hybrid DFT (HSE06) run on AuSi3C4As [P3m1] finished: calculated VBM–CBM gap = 0.61 eV
DFT (r2SCAN) run on tetragonal BeLiPS₄ [I4̄] finished: calculated VBM–CBM gap = 3.10 eV
hybrid DFT (HSE06) run on orthorhombic PtGe₃O₈ [Cmmm] finished: calculated VBM–CBM gap = 3.19 eV
r2SCANh run on monoclinic Ga₂AuNaS₄ [Cm] finished: calculated VBM–CBM gap = 3.31 eV
G0W0 with spin-orbit coupling run on orthorhombic Ca₂As₂O₇ [Imma] finished: calculated VBM–CBM gap = 3.87 eV
hybrid DFT (HSE06) run on AuGaTe2 [I-42d] (remark: without spin-orbit coupling) finished: calculated VBM–CBM gap = 0.23 eV
hybrid DFT (HSE06) run on rhombohedral SnRu₄Zr₂Ge [R3̄m] finished: calculated VBM–CBM gap = 0.52 eV
DFT (r2SCAN) run on trigonal Sn₅PtBiLu₅O₂₁ [P3̄m1] finished: calculated VBM–CBM gap = 3.15 eV
r2SCANh run on tetragonal Ti₄HgCa₃O₁₂ [P4₂mc] finished: calculated VBM–CBM gap = 2.83 eV
DFT (r2SCAN) run on tetragonal SnFe₉ [P4/m] finished: calculated VBM–CBM gap = 0.00 eV
hybrid DFT (HSE06) run on trigonal AsP [P3m1] finished: calculated VBM–CBM gap = 0.97 eV [measured: AsP (alloy, Cmce): band gap = 0.23 eV (FTIR absorption)]
DFT (r2SCAN) run on triclinic Al₂BaO₄ [P1] finished: calculated VBM–CBM gap = 4.76 eV [measured: Al2BaO4 (P63): band gap = 5.8 eV (approximate)]